crystal & space group & system & measured & method & remark & result \\
\hline
BaHfPb$_{2}$O$_{6}$ & P4mm, no. 99 & - & - & MACE-MPA-0 (machine-learned potential) & without LO-TO splitting & ω$_{max}$(Γ) 681 cm-1 \\
C$_{8}$H$_{6}$N$_{2}$S$_{6}$ & P2$_{1}$/c, no. 14 & at a pressure of 0.5 GPa & - & HSE06+D3 & - & calculated smallest direct gap 1.372 eV \\
TiRuAl$_{3}$ & P3m1, no. 156 & - & - & MS-PBEl & - & mean atomic volume 17.0 Å³/atom \\
HfWN2 & P-6 & +1.6% biaxial strain in the (10-10) plane & - & DFT-HSE06 & - & density of states N(E) averaged over approximately E$_{F}$ ± 0.4 eV 0.116 states/eV per atom \\
TeAs2 & P-3m1 & +0.75% uniaxial strain along [1-100] & - & MACE-MPA-0+D3(BJ) (machine-learned potential) & - & mean atomic volume 24.4 Å³/atom \\
ordered Mg$_{2}$PdGa$_{0.5}$Al$_{0.5}$ & P$\bar{6}$m2, no. 187 & - & - & HSEsol & - & calculated band-gap energy 0.00 eV \\
MgCrIn$_{4}$Se$_{8}$ & R3m, no. 160 & - & - & HSE12s & - & maximum site-projected spin moment 3.572 μ_B \\
Hf$_{3}$FeIr$_{2}$ & P4/mmm, no. 123 & under biaxial strain of +2.4% in the (001) plane & - & r²SCAN+rVV10 & doubtful & magnetic moment 0.16 Bohr magnetons per atom \\
CdAl$_{2}$O$_{4}$ (cadmium aluminate) & Imma, no. 74 & under biaxial strain of +3% in the (001) plane & - & DFT-PBEsol & - & average electron effective mass 0.28 m_0 \\
Pt$_{2}$Co$_{5}$Ni$_{3}$ & P3m1, no. 156 & at a pressure of 20 GPa & - & BEEF-vdW & - & density of states N(E) averaged over approximately E$_{F}$ ± 0.2 eV 1.040 states/eV per atom; spin polarisation near the Fermi level -70.27 %; maximum site-projected spin moment 1.819 μ_B \\
MgHg$_{2}$Zn$_{3}$Te$_{6}$ & Pmm2, no. 25 & at a pressure of 1 GPa & - & DFT-PBEsol & - & calculated band-gap energy 0.56 eV \\
Cs4RbKP2 & P-6m2 & - & - & DFT (LDA) & - & formation energy -0.38 eV per atom \\
AgNCO & P21/m & at 3 GPa & AgNCO (P21/m) at ambient pressure: volume = 14.89 Å³/atom (diffraction) & SevenNet-l3i5+D3(BJ) (machine-learned potential) & - & mean atomic volume 13.0 Å³/atom \\
BaPtTeO$_{6}$ & P312, no. 149 & - & - & DFT-PBEsol & doubtful & hole effective mass (harmonic mean over directions) 4.566 m_0 \\
LiScTe$_{2}$ & Imm2, no. 44 & - & - & DFT-PBEsol & - & mean atomic volume 24.7 Å³/atom \\
TaMoN & P4/nmm, no. 129 & - & - & optB88-vdW & - & density of states N(E) averaged over approximately E$_{F}$ ± 0.2 eV 0.273 states/eV per atom \\